* trigonal RbAlSe₂O₈ (space group P3̄m1), at 16 GPa: B1WC theoretical band gap 5.34 eV
* trigonal Sr₃Cu₂Zn₂Sb₄ (space group P3̄m1): MACE-MPA-0 (machine-learned potential) (remark: without LO-TO splitting) top optical phonon 165 cm-1
* tetragonal Li₂BaAsP (space group I4mm): HSE06 hybrid DFT (remark: doubtful: it includes the strain energy of another functional's geometry) energy of formation -0.96 eV/atom
* ferroelectric perovskite cadmium metatitanate (space group Pna2₁): MACE-MPA-0 (machine-learned potential) volume 11.5 Å³/atom; vs expt.: volume 11.03 Å³/atom (diffraction)
* orthorhombic Fe₅Al₆ (space group Immm), -1% isotropic strain within the (010) plane: DFT (PBEsol) density of states within about 0.4 eV of the Fermi level 0.850 states/eV per atom, spin polarisation near the Fermi level -36.91 %, largest spin moment on one atom 1.814 μB, energy relative to the unstrained cell 1.963 meV/atom, mean in-plane stress, positive in tension -2.572 GPa
* rhombohedral Ga₂In₅As₂Sb₅ (space group R3m): r2SCAN meta-GGA energy of formation -0.26 eV/atom
* rhombohedral GaAl₆Sb₄As₃ (space group R3m), -1.5% isotropic strain within the (0001) plane: DFT (PBEsol) volume 25.8 Å³/atom
* orthorhombic Ca₂LiAuIn₄ (space group Amm2): DFT (PBEsol) energy of formation -0.47 eV/atom